Simulation summary

| Compound | Symmetry | System | experimental value | Theory | Remark | Result |
|---|---|---|---|---|---|---|
| MnCoZn2 | I4/mmm, No. 139 | (1 0 0)-oriented surface, 3.6 Å thick film | - | SOGGA | doubtful: it includes the strain energy of another functional's geometry | surface energy γ 1.95 J/m^2 |
| Zr2AuC | Cmcm, No. 63 | (0 0 1)-oriented surface, 9.3 Å thick film | - | DFT-PBEsol | - | work function 3.87 eV |
| magnesium orthosilicate | P-3m1, No. 164 | - | Mg2SiO4 (Pnma): Poisson's ratio 0.242 (296 K, quoted from Chung); Mg2SiO4 (forsterite, Pnma): longitudinal speed of sound 8.57 km/s (298 K, Voigt-Reuss-Hill average), transverse speed of sound 5 km/s (298 K, isotropic average from elastic moduli), Debye temperature 768 K (calorimetric, low-temperature limit) | PBEsol0 | - | second-order elastic constant C44 85.76 GPa; ν_VRH 0.256; longitudinal sound velocity vl (polycrystalline) 8.387 km/s; polycrystalline shear wave velocity 4.800 km/s; Debye temperature (elastic) 731.6 K |
| Sn4SbP2 | R-3m, No. 166 | Al_Sn defect (6-fold site), site fraction 1/16 | - | DFT-PBEsol | - | D(E) averaged from about 0.4 eV below to about 0.4 eV above EF 0.390 states/eV per atom |
| Rh6Al2B | Fm-3m | (111) surface, 13.5 Å film | - | hybrid DFT (HSE06) | - | D(E) averaged from about 0.2 eV below to about 0.2 eV above EF 0.520 states/eV per atom |
| ordered NbSe1.5Te0.5 | P-6m2, No. 187 | As_Te defect, site fraction 1/6 | - | r²SCAN+D3(BJ) | - | ΔE_sub 0.58 eV |
| ScAlGe | Cmcm | (010) surface, 9.8 Å film | - | hybrid DFT (HSE06) | - | work function 2.84 eV |
| Rh5Ni | - | (110) slab, film thickness ~8 Å, {100}-oriented with respect to the parent cubic axes, Pd in place of the outermost Ni | - | hybrid DFT (HSE06) | - | calculated Eg 0.00 eV |
| InGaAl2P4 | I-4, No. 82 | Vac_P[0] defect, supercell of 32 atoms | - | DFT (r2SCAN) | - | average nearest-neighbor outward relaxation at the defect site -0.124 Å; maximum host-atom displacement 0.779 Å |
| Ba2LiAg3In3Ge | P-4m2 | - | - | DFT (r2SCAN) | - | formation enthalpy -0.32 eV per atom |
| CaCo2SiP | I4mm, No. 107 | (1 0 0)-oriented surface, 3.8 Å thick film | - | r²SCAN+rVV10 | - | surface energy γ 1.96 J/m^2 |
| MgYAu2 | P63/mmc | Cd substituting for Mg, 1 in 8 | - | PET-OMat-S (machine-learned potential) | - | ΔE_sub 0.42 eV |
| Mn2Ni4Au2N | I4/mmm, No. 139 | - | - | DFT (LDA) | not the ground state; doubtful: it includes the strain energy of another functional's geometry | formation enthalpy -0.06 eV per atom |
| Ti2WAl | P4/mmm, No. 123 | (1 1 0)-oriented surface, 6.8 Å thick film | - | rMS-RPBEl | doubtful: it includes the strain energy of another functional's geometry | surface energy γ 2.35 J/m^2 |
| HgZn2SSe2 | I-4m2 | (100) surface, 6.0 Å film | - | TASK | - | calculated Eg 2.12 eV |
| WMoS2Te2 | Pm, No. 6 | W_Mo[0] defect (site 1 of 2), 24-atom cell, chemical potentials of the pure elements | - | hybrid DFT (HSE06) | doubtful: it includes the strain energy of another functional's geometry | E_form 0.45 eV |